Computed values

| formula | symmetry | case | measured | theory | remark | result |
|---|---|---|---|---|---|---|
| Cd₄HgSeTe₄ | R3m, No. 160 | (0001) plane strained biaxially by +0.75% | - | GGA-PBEsol | - | strain energy 0.854 meV atom⁻¹; mean in-plane stress σ_∥ (positive = tensile) 0.549 GPa |
| GaHf₂Mn₃ | R3̄m, No. 166 | - | - | GGA-PBEsol | - | V/N 14 Å3/atom |
| Cu₂TaW | Pm, No. 6 | - | - | EAM (force field) | - | B_0 125 GPa |
| InRu₃Ti₄ | P4/mmm, No. 123 | - | - | HSE | - | density of states N(E) averaged over approximately E_F ± 0.2 eV 0.335 states/eV per atom |
| CNTaV | P31m, No. 157 | - | - | LAK | - | density of states N(E) averaged over approximately E_F ± 0.4 eV 0.401 states/eV per atom |
| In2Ga4N3Sb3 | P3m1 | - | - | PET-OMat-S (machine-learned potential) | - | B_0 60 GPa |
| Fe₆GeZn | P4/mmm, No. 123 | - | - | PET-OMat-S (machine-learned potential) | - | isotropic shear modulus μ (Hill approximation) 55.62 GPa; Young's modulus (Voigt–Reuss–Hill average) 147.1 GPa; elastic tensor component C11 164.7 GPa; elastic tensor component C12 122.5 GPa; elastic tensor component C13 124.6 GPa; elastic tensor component C33 165.9 GPa |
| RuTi₅ | Cmmm, No. 65 | under uniaxial strain of +2% in the [100] direction | - | GGA-PBEsol | without LO-TO splitting | top zone-centre optical mode 257 cm⁻¹ |
| RbAlBrCl5 | P1 | - | - | GGA-PBEsol | - | average high-frequency dielectric constant 2.544; orientationally averaged refractive index in the long-wavelength limit 1.595 |
| AuPSr₂ | R3̄m, No. 166 | - | - | PET-MAD-S 1.6 (machine-learned potential) | - | V/N 32 Å3/atom |
| BaMgAg2In | I-4m2 | - | - | r²SCAN | - | heat of formation -0.3 eV per atom |
| Ag₂GeSSe₃Zn | Cm, No. 8 | - | - | r²SCAN | - | V/N 24 Å3/atom |
| O₄PbZr | I4₁/a, No. 88 | - | - | GGA-PBEsol | - | direction-averaged hole mass m_h (harmonic mean) 2.750 m₀; isotropic shear modulus μ (Hill approximation) 38.67 GPa; Young's modulus (Voigt–Reuss–Hill average) 107.8 GPa; elastic tensor component C11 341.4 GPa; elastic tensor component C12 118.8 GPa |
| Li₅PS | P4/mmm, No. 123 | +1.6% [001] uniaxial strain, lateral dimensions fixed | - | DSH | - | calculated smallest direct gap 3.419 eV |
| N₂NbTiZr₂ | Amm2, No. 38 | - | - | SevenNet-0 (machine-learned potential) | - | lowest optical phonon frequency at Γ (imaginary shown as negative) -39.00 cm⁻¹ |
| PbSn3S4 | Cmmm | - | - | PET-OMat-S (machine-learned potential) | - | maximum zone-centre vibrational frequency of the computational cell 224.3 cm⁻¹ |
| Hf₄N | Cmmm, No. 65 | - | - | MS-PBEl | - | V/N 18 Å3/atom |
| rhombohedral Bi2Te3 | R-3m | -3.6% uniaxial strain along [1-100] | - | r²SCAN+D3(BJ) | - | strain averaged over the two transverse directions 1.245 % |
| HfK₂NbO₆ | Fm3̄m, No. 225 | - | - | DFT-LDA | - | V/N 13 Å3/atom |
| GaSc₂Zr | P4/mmm, No. 123 | - | - | HSE | - | elastic tensor component C13 66.29 GPa; elastic tensor component C33 107.8 GPa; elastic tensor component C44 86.60 GPa; Poisson's ratio (Voigt–Reuss–Hill average) 0.228; aggregate compressional wave velocity V_P 5.599 km s⁻¹; aggregate shear-wave velocity V_S 3.322 km s⁻¹ |
| Cs2ZnH4 | I4/mmm | - | - | OFR2 | - | V/N 18 Å3/atom |
| Cu₃In₃S₅Se | P31m, No. 157 | - | - | GGA-PBEsol | - | B_0 70 GPa |
| Ag₂F₂Pb₂SeTe | P4mm, No. 99 | - | - | r²SCAN | - | V/N 21 Å3/atom |
| BeTe | F4̄3m, No. 216 | under uniaxial strain of -1.5% in the [110] direction | BeTe (F-43m): highest zone-centre phonon 461 cm⁻¹ (film, Raman scattering) | HSE | without LO-TO splitting | top zone-centre optical mode 485 cm⁻¹ |